Calculated properties

Compound  Symmetry  Case  Theory  Remark  Result  expt.
Mg3Au2Hg2Sb4  P-3m1  -  PET-OMAD-S (machine-learned potential)  -  mean atomic volume 24.5 Å3/atom  -
MgGa2O4  R3m  -  SevenNet-0 (machine-learned potential)  -  mean atomic volume 10.7 Å3/atom  -
Cu2Au3Sn  Cmmm  -  DFT (PBEsol)  -  mean atomic volume 16.1 Å3/atom  -
CuInSn  F-43m  -  PET-OMat-S (machine-learned potential)  without LO-TO splitting  highest phonon wavenumber at q = 0 (without LO–TO splitting) 133 cm-1  -
TiNi2Si6  Immm  under biaxial strain of -2% in the (010) plane  MACE-MPA-0 (machine-learned potential)  -  ΔE vs. the undeformed cell 4.536 meV atom⁻¹; direction-averaged in-plane stress σ_ip (positive for tension) -2.625 GPa  -
Au3Ni4  C2/m  -  PET-OMat-S (machine-learned potential)  without LO-TO splitting  highest phonon wavenumber at q = 0 (without LO–TO splitting) 219 cm-1  -
Mg2Hg2SSe3  R3m  uniaxially strained by +1.5% along [1-100]  HSE06 hybrid DFT  -  avg. transverse strain ε_T -0.509 %  -
PtTaNbTe6  Cm  under biaxial strain of +1.5% in the (001) plane  r²SCAN+rVV10  -  mean atomic volume 28.1 Å3/atom  -
wolframite-type FeNbO4  -  under biaxial strain of +1% in the (001) plane  HSE06 hybrid DFT  -  maximum spin magnetic moment on a single atom 4.237 Bohr magnetons  -
Cs2LiMnCl6  Fm-3m  -  DFT-LDA  -  magnetization M 0.40 μB per atom  -
Mn2CoSn  F-43m  at 15 GPa  DFT-LDA  -  calculated band gap 0.00 eV  -
AgIn6Sn  P4/mmm  -  MACE-MPA-0 (machine-learned potential)  -  formation energy per atom 0.03 eV/atom  -
MgMoN2  P-6m2  -  mTASK  -  density of states within about 0.4 eV of the Fermi energy 0.334 states/eV per atom  -
CrVO4-type PVO4  -  spin-parallel state  optPBE-vdW  doubtful: the cell isn't fully relaxed  mean atomic volume 11.0 Å3/atom  PVO4 (Cmcm): volume = 10.65 Å³/atom (diffraction)
MgCdHg2Se4  P3m1  under biaxial strain of -1% in the (0001) plane  SOGGA  -  ΔE vs. the undeformed cell 1.453 meV atom⁻¹; direction-averaged in-plane stress σ_ip (positive for tension) -0.800 GPa  -
Au3AgIn3Sb2  I-4m2  under biaxial strain of -3% in the (110) plane  r²SCAN+SOC  -  density of states within about 0.2 eV of the Fermi energy 0.285 states/eV per atom  -
MnFe2Pt2Ni5  P4/mmm  uniaxially strained by +1% along [100]  DFT (PBEsol)  -  unit-cell edge length c 17.43 Å; theoretical density 11.86 g/cm3; average nearest-neighbor distance 2.505 Å; minimum first-shell distance around Fe 2.470 Å; d_max from Fe to its first coordination shell 2.625 Å; avg. transverse strain ε_T -0.305 %  -
CH3N3O2S  P-1  uniaxially strained by +3% along [001]  r²SCAN+D3(BJ)  -  mean atomic volume 11.1 Å3/atom  unstrained CH3N3O2S (P-1): volume = 11.45 Å³/atom (120 K, diffraction)
YRu  Pm-3m  uniaxially strained by -2.25% along [111]  M11-L  -  calculated band gap 0.00 eV  -
Hf2CoCu3Al2  P3m1  +0.8% uniaxial strain along [11-20]  DFT (PBEsol)  -  mean atomic volume 14.6 Å3/atom  -
HfTiTe4  Imma  -  rVV10  -  formation energy per atom -0.67 eV/atom  -
Cs2LiTiCl6  P-3m1  -  HSE06 hybrid DFT  -  maximum spin magnetic moment on a single atom 0.868 Bohr magnetons  -
orthorhombic WO3  Pbcn  at p = 8 GPa  r²SCANh  -  calculated band gap 2.79 eV  WO3 (monoclinic, P21/c) at ambient pressure: band gap = 2.8 eV
Mg2HgCdSe4  P3  -  r2SCAN meta-GGA  -  reciprocal of the direction-averaged inverse hole effective mass 0.350 mₑ; total-energy difference E − E(ordered P3m1) 0.448 meV atom⁻¹  -
K2TeO2F4  I4/m  -  r2SCAN meta-GGA  -  G_VRH 8.31 GPa; VRH Young's modulus 21.81 GPa; C11 30.30 GPa; C12 12.28 GPa; C13 13.25 GPa  -
Pu3Pb  P4mm  -  HSE06 hybrid DFT  -  density of states within about 0.4 eV of the Fermi energy 0.716 states/eV per atom; maximum spin magnetic moment on a single atom 5.298 Bohr magnetons  -
CdPb2ZnO4  Imm2  at 7.5 GPa  r2SCAN meta-GGA  -  reciprocal of the direction-averaged inverse hole effective mass 0.612 mₑ  -
Ca4TeSF4  Cmmm  [010] axis strained by +2.4%, remaining dimensions unchanged  r2SCAN meta-GGA  -  strong-absorption edge at α = 10 × 10⁴ cm⁻¹ 3.616 eV; reflectance (589 nm) 13.70 %; index of refraction n for 589 nm light 2.175; extinction coefficient at 589 nm 0.000; index of refraction n for 193 nm light 1.679; extinction coefficient at 193 nm 1.813  -
C15 NbCo2  -  -  PET-OMat-S (machine-learned potential)  -  formation energy per atom -0.15 eV/atom  formation enthalpy = -13.7 kcal/mol (298 K)
RhSnS  P21/c  -  DFT (PBEsol)  -  mean atomic volume 18.3 Å3/atom  -
CsRbIn2Br4  P1  -  r2SCAN meta-GGA  -  reciprocal of the direction-averaged inverse hole effective mass 0.721 mₑ; ΔE relative to the C2 ordered structure (100% unlike pairs) -2.929 meV atom⁻¹  -
ScPtAuCu  Pmmm  under biaxial strain of +1.5% in the (001) plane  PBEsol+SOC  -  density of states within about 0.2 eV of the Fermi energy 0.659 states/eV per atom; average Fermi velocity 3.455 10⁵ m/s  -